Simulation summary

crystal & symmetry & case & functional & result \\
\hline
Mg4Ga6Se13 & I-43m & - & r²SCAN+rVV10, without spin-orbit coupling, averaged at 300 K, over all directions & mean hole effective mass m$_h$* 2.52 m_e \\
trigonal GeNF & P$\bar{3}$m1 & scheme: MBD-FI, parts: layers & the tool for HSE06 with many-body dispersion & exfoliation energy E$_{exf}$ at the HSE06 level with no vdW term -0.6 meV/Å² \\
orthorhombic Zn$_3$Ge$_2$Se$_4$S$_3$ & C222$_1$ & - & r²SCAN & calculated density 4.41 g/cm^3; E$_{hull}$ (compound itself excluded from the hull) 45 meV atom⁻¹; E$_{coh}$ per atom 3.20 eV atom⁻¹ \\
Rb2CuAs & Cmcm & (100) surface & HSE06, as a correction to r²SCAN & ionisation energy calculated with HSE06 1.67 eV; EA (HSE06) -0.01 eV \\
orthorhombic Sn$_2$Ni$_3$Li & Pnnm & - & r²SCAN & bulk modulus K 124 GPa \\
triclinic CoCu$_{16}$Ca$_7$O$_{32}$ & P1 & - & r²SCAN+U & average volume per atom 10.8 A^3/atom \\
monoclinic Ti$_2$YCeBa$_2$N$_6$ & P2$_1$ & - & r²SCAN & calculated density 5.57 g/cm^3; E$_{hull}$ (compound itself excluded from the hull) 31 meV atom⁻¹; E$_{coh}$ per atom 5.79 eV atom⁻¹ \\
triclinic Mn$_3$H$_{13}$P$_7$O$_{17}$ & P1 & - & r²SCAN+U+rVV10 & calculated density 2.33 g/cm^3; E$_{hull}$ (compound itself excluded from the hull) 33 meV atom⁻¹ \\
orthorhombic SnMg$_2$Se$_4$ & Cmmm & - & r²SCAN+rVV10 & calculated density 4.92 g/cm^3; E$_{hull}$ (compound itself excluded from the hull) 4 meV atom⁻¹; E$_{coh}$ per atom 3.59 eV atom⁻¹ \\
tetragonal strontium fluoroberyllate (SrBeF$_4$) & I4$_1$/a & - & a hybrid's calculation of manganese's light (HSE06 ΔSCF on r²SCAN+U's structure, scaled to measurement) & E$_{em}$(Mn²⁺) 2.55 eV \\
tetragonal Ta$_2$HfGe & P4$_2$/n & face: (0 0 1) & r²SCAN+rVV10 & area fraction of {001} facets in the Wulff shape 3 % \\
Sr2V3O9 & Cc & - & r²SCAN+U & total magnetic moment per atom 0.00 Bohr magnetons per atom \\
(001)-oriented tetragonal TaHfAlN$_4$ surface & P4$_1$22 & - & r²SCAN & surface energy σ 1.62 J m-2 \\
tetragonal Be$_3$Ni & I4/mmm & - & r²SCAN & E$_f$ -0.29 eV atom⁻¹ \\
Pd5AlSi & P4/mmm & - & r²SCAN & average volume per atom 14.8 A^3/atom \\
orthorhombic TcSb$_2$ & Pnnm & - & GGA-PBEsol & bulk modulus K 118 GPa \\